Calculated properties

We ran SCAN on orthorhombic AlB5N3As3 [#38] (remark: doubtful: it includes the strain energy of another functional's geometry) and found that its E_f is 0.0 eV per atom.
We ran PET-OMat-S (machine-learned potential) on Mn2FePt2CoAl2 [P-4m2] and found that its E_f is -0.5 eV per atom.
We ran HSE06+D3(BJ) on 1T-titanium disulphide and found that its E_f is -1.6 eV per atom. Experiment gives it a formation enthalpy of -426.9 kJ/mol, or -1.475 eV/atom (powder, combustion calorimetry).
We ran HSE06 on tetragonal LiPt4PdSb [#123] (remark: doubtful: it includes the strain energy of another functional's geometry) and found that its E_f is -0.5 eV per atom.
When orthorhombic V3C2 [#63] is calculated with r²SCAN, the E_f is -0.6 eV per atom.
We ran GGA-PBEsol on cubic YPdAu4 [#216] and found that its E_f is -0.5 eV per atom.
We ran r²SCAN on orthorhombic Ta2P [#62] and found that its E_f is -0.7 eV per atom.
When cubic FeMgIn3 [#221] is calculated with AM05 (remark: not the ground state; doubtful: it includes the strain energy of another functional's geometry), the E_f is 0.2 eV per atom.
When monoclinic Pb3Zn4Te7 [#8] is calculated with GGA-PBEsol, the E_f is -0.2 eV per atom.
When CdSc4Ir2 [R-3m] is calculated with optB86b-vdW (remark: doubtful: it includes the strain energy of another functional's geometry), the E_f is -0.7 eV per atom.
When tetragonal AgNaZnSiTe4 [#82] is calculated with HSE06, the E_f is -0.4 eV per atom.
When hexagonal IrNi3Si2 [#187] is calculated with TM (remark: doubtful: it includes the strain energy of another functional's geometry), the E_f is -0.5 eV per atom.
We ran MACE-MPA-0 (machine-learned potential) on rhombohedral CsRhS2 [#160] and found that its E_f is -0.7 eV per atom.
We ran r²SCAN on orthorhombic PdCo3B2 [#42] and found that its E_f is -0.1 eV per atom.
We ran MACE-MPA-0 (machine-learned potential) on CdSiSbAs [I212121] and found that its E_f is 0.0 eV per atom.
We ran r²SCAN on hexagonal Mo3NbSe8 [#187] (remark: doubtful: it includes the strain energy of another functional's geometry) and found that its E_f is -0.8 eV per atom.
We ran r2SCAN+D3(BJ) on triclinic As4SeO7 [#2] and found that its E_f is -1.1 eV per atom.
When orthorhombic Mg2Al [#63] is calculated with revTPSS, the E_f is 0.0 eV per atom.
We ran LDA on trigonal Mg3Zn3Se2Te4 [#156] (remark: doubtful: it includes the strain energy of another functional's geometry) and found that its E_f is -0.7 eV per atom.
We ran GGA-PBEsol on trigonal ZnSnCl6 [#149] and found that its E_f is -1.0 eV per atom.
We ran r²SCAN on hexagonal SrCu [#194] and found that its E_f is -0.1 eV per atom.
We ran MACE-MPA-0 (machine-learned potential) on Ga2Al2SbAs3 [P3m1] and found that its E_f is -0.3 eV per atom.
We ran HSE06 on rhombohedral Ga6AlP6Sb [#160] (remark: doubtful: it includes the strain energy of another functional's geometry) and found that its E_f is -0.5 eV per atom.
We ran rev-vdW-DF2 on monoclinic Mo2ReS4Se2 [#8] and found that its E_f is -0.7 eV per atom.
When tetragonal GdCo2Ge2 [#139] is calculated with PET-OMat-S (machine-learned potential), the E_f is -0.6 eV per atom.
When trigonal In2Al4As5P [#156] is calculated with SOGGA, the E_f is -0.3 eV per atom.
We ran SevenNet-l3i5 (machine-learned potential) on monoclinic FeCo3Pt4Ni6 [#6] and found that its E_f is 0.1 eV per atom.
We ran r²SCAN on tetragonal Nb5Mo4Fe [#123] and found that its E_f is -0.1 eV per atom.
We ran SCAN+rVV10 on monoclinic ordered TiRhMg0.5Zn0.5 [#12] (remark: doubtful: it includes the strain energy of another functional's geometry) and found that its E_f is -0.6 eV per atom.
When rhombohedral PtZr2S3Se3 [#146] is calculated with LDA, the E_f is -1.1 eV per atom.
We ran MACE-MPA-0 (machine-learned potential) on Ru4Ir3RhCo2 [C2] and found that its E_f is 0.1 eV per atom.
We ran r2SCAN-L on trigonal InGa5P3Sb3 [#156] and found that its E_f is -0.2 eV per atom.